1. tetragonal TaPO₅ (P4/nmm): PBEsol cell volume per atom 12 Å3/atom [measured: TaPO5 (P21/c): volume = 14.08 Å³/atom (diffraction)]
2. trigonal Cu₂Al₃ (P3̄m1): PET-MAD-S 1.6 (machine-learned potential) cell volume per atom 15 Å3/atom
3. SnSi2 (I41/amd), -1.5% biaxial strain in the (001) plane: r2SCAN cell volume per atom 24 Å3/atom
4. tetragonal Rb₂HfIBr₅ (I4mm): PET-OMat-S (machine-learned potential) cell volume per atom 39 Å3/atom
5. hexagonal Ir₅In (P6̄2m): revTPSS cell volume per atom 15 Å3/atom
6. triclinic Te₂O₃F₂ (P1̄), under biaxial strain of +2% in the (001) plane: rVV10 cell volume per atom 15 Å3/atom
7. orthorhombic Na₂CuAs (Cmcm), uniaxial strain ∥ [001]: +1%: r2SCAN cell volume per atom 21 Å3/atom
8. orthorhombic InB₃AsBi₃ (Amm2): HISS cell volume per atom 22 Å3/atom
9. Ta3W2 (R-3m): r2SCAN cell volume per atom 17 Å3/atom
10. monoclinic SrCaMgTeO₆ (Cm): HSE06 cell volume per atom 12 Å3/atom
11. Ag2CuAsTe4 (I-4), +2% biaxial strain in the (110) plane: HSE06 cell volume per atom 31 Å3/atom
12. orthorhombic SnGe₂Si₅ (Pmm2): optB88-vdW cell volume per atom 24 Å3/atom